| Formula | Symmetry | Case | Method | Remark | Result | expt. |
|---|---|---|---|---|---|---|
| Ag2 Cl4 Cs1 Tl1 | P2/m | - | DFT (r2SCAN) | doubtful | hole effective mass mh* harmonically averaged over directions 1.447 m₀ | - |
| HfTi3Mo2Pt2 | I4mm | +2.4% biaxial strain in the (110) plane, other dimensions held | DFT (r2SCAN) | - | calculated Eg 0.00 eV | - |
| Ru2 Sb1 Zr1 | P4/mmm | - | DFT (PBEsol) | - | product of resistivity and electron mean free path, averaged over directions 19.18 10⁻¹⁶ Ω m²; resistivity–mean free path product in the basal plane 31.39 10⁻¹⁶ Ω m²; ρ0 × λ (∥ c) 10.79 10⁻¹⁶ Ω m²; Poisson's ratio νH in the Hill approximation 0.332; polycrystalline longitudinal elastic wave velocity vl 5.457 km s⁻¹; speed of sound (shear waves, polycrystal) 2.738 km s⁻¹ | - |
| Be1 Cu2 Se4 Sn1 | I-42m | keeping the BeCu2SnS4 lattice | WC | - | density of states within about 0.2 eV of the Fermi energy 0.040 states/eV per atom | - |
| Ti | P6/mmm | +1.5% uniaxial strain along [0001] | TASK | - | calculated Eg 0.00 eV | unstrained Ti (P63/mmc): band gap 0 eV (a metal, no gap) |
| Ge1 Sn1 Sr4 | R-3m | - | PET-OMAD-S (machine-learned potential) | - | VRH shear modulus G 14.36 GPa; Hill-averaged Young's modulus 36.43 GPa; elastic constant C11 43.66 GPa; elastic constant C12 16.35 GPa; elastic constant C13 18.07 GPa; elastic constant C33 43.31 GPa | - |
| MgMnPt2 | Pmmm | - | DFT-LDA | - | formation energy per atom -0.47 eV per atom | - |
| Al4 C1 N2 O1 | I-42m | - | SOGGA | - | formation energy per atom -1.29 eV per atom | - |
| K1 Lu1 Po2 | P6_3/mmc | - | SG4 | doubtful: it includes the strain energy of another functional's geometry | formation energy per atom -0.98 eV per atom | - |
| Co1 Cr1 Ni2 | P4/mmm | keeping the CrCoPt2 lattice | WC | - | net magnetization 1.28 μB per atom | - |
| As3 B1 In4 Sb2 | R3m | - | DFT (PBEsol) | - | density of states within about 0.2 eV of the Fermi energy 0.083 states/eV per atom; VRH shear modulus G 17.54 GPa; Hill-averaged Young's modulus 47.36 GPa; elastic constant C11 68.48 GPa; elastic constant C12 46.48 GPa; elastic constant C13 34.24 GPa | - |
| F1 H3 K2 Mg1 | Immm | (001) in-plane biaxial strain of +1% | HSE06+BSE | - | binding energy Eb of the lowest-energy direct exciton 0.864 eV; excitation energy of the lowest-lying bright excitonic state 4.133 eV; n(589 nm) with excitonic effects 1.876 | - |